{"formula": "calcite-type vanadium(III) borate", "case": "spins alternating (0001) planes", "xc": "DFT (PBE)", "lattice constant a [Å]": 4.654, "lattice constant c [Å]": 14.73, "density [g/cm³]": 3.958, "mean distance to the nearest neighbour [Å]": 1.520, "lab value": "VBO3 (R-3c): a = 4.573, c = 14.32 Å (diffraction)"}
{"formula": "tetragonal MnCdO2", "sg": "P4/mmm, #123", "case": "on the lattice of MgCdO2", "xc": "DFT (LDA)", "net magnetic moment [μB/atom]": 1.23}
{"formula": "rock-salt sodium hydride", "case": "+2.4% uniaxial strain along [001], other dimensions held", "xc": "PET-OMat-S (machine-learned potential)", "energy relative to the unstrained cell [meV/atom]": 1.141, "uniaxial stress, positive in tension [GPa]": 1.029}
{"formula": "rhombohedral zirconium(IV) silicate", "sg": "R-3m, #166", "case": "at 4 GPa", "xc": "SCAN", "theoretical smallest direct gap [eV]": 4.130}
{"formula": "rock-salt ZrN", "sg": "Fm-3m", "xc": "MS2", "remark": "doubtful: it includes the strain energy of another functional's geometry", "formation energy [eV/atom]": -1.88, "lab value": "formation enthalpy = -87 kcal/mol (298 K)"}
{"formula": "Sc2AlGaO6", "sg": "R3", "case": "on the lattice of V2AlGaO6", "xc": "DFT (PBEsol)", "theoretical band gap [eV]": 4.57}
{"formula": "rhombohedral LuBiAl2O6", "sg": "R3, #146", "case": "+1.2% biaxial strain in the (0001) plane", "xc": "mBJ", "theoretical band gap [eV]": 3.90}
{"formula": "trigonal ordered Mg0.5Zn0.5Se", "sg": "P3m1, #156", "case": "+2.25% uniaxial strain along [11-20], other dimensions held", "xc": "PET-OMat-S+D3(BJ) (machine-learned potential)", "energy relative to the unstrained cell [meV/atom]": 3.072, "uniaxial stress, positive in tension [GPa]": 1.762}
{"formula": "gamma-TiCu", "sg": "P4/nmm, #129", "case": "-1.5% uniaxial strain along [110]", "xc": "DFT (r2SCAN)", "lattice constant a [Å]": 3.080, "lattice constant c [Å]": 5.929, "density [g/cm³]": 6.577, "mean distance to the nearest neighbour [Å]": 2.562, "shortest distance from Ti to its first shell of neighbours [Å]": 2.610, "longest distance from Ti to its first shell of neighbours [Å]": 3.187, "lab value": "unstrained TiCu (amorphous): density = 6.25 g/cm³; unstrained TiCu (P4/nmm): a = 3.108, c = 5.887 Å (diffraction)"}
{"formula": "BiRuO3", "sg": "R3m", "xc": "DFT (PBEsol)", "net magnetic moment [μB/atom]": 0.03}
{"formula": "tetragonal MoAl2", "sg": "I4/mmm, #139", "xc": "DFT (PBEsol)", "density of states within about 0.2 eV of the Fermi level [states/eV per atom]": 0.913, "mean Fermi velocity [10⁵ m/s]": 3.057}
{"formula": "cubic VCoSi", "sg": "F-43m, #216", "xc": "PET-OMat-S+D3(BJ) (machine-learned potential)", "bulk modulus [GPa]": 192}
{"formula": "NiY2O4", "sg": "I4/mmm", "xc": "DFT (PBEsol)", "density of states within about 0.2 eV of the Fermi level [states/eV per atom]": 0.230, "spin polarisation near the Fermi level [%]": -59.91, "largest spin moment on one atom [μB]": 0.391}
{"formula": "Cr3Ga", "sg": "Pm-3n", "xc": "WC", "remark": "doubtful: it includes the strain energy of another functional's geometry", "formation energy [eV/atom]": -0.02, "lab value": "formation enthalpy = -47.1 kJ/mol (give or take 0.019, by high-temperature direct synthesis calorimetry)"}
{"formula": "wurtzite AlP", "sg": "P63mc", "case": "-2% uniaxial strain along [1-100]", "xc": "BLYP", "theoretical band gap [eV]": 1.96, "lab value": "unstrained AlP (zincblende, F-43m): band gap = 2.45 eV (298 K, indirect)"}
{"formula": "CaCl2-type calcium dibromide", "sg": "Pnnm, #58", "case": "+2.4% biaxial strain in the (100) plane, other dimensions held", "xc": "MACE-MPA-0 (machine-learned potential)", "remark": "doubtful", "energy relative to the unstrained cell [meV/atom]": 6.025, "mean in-plane stress, positive in tension [GPa]": 1.103}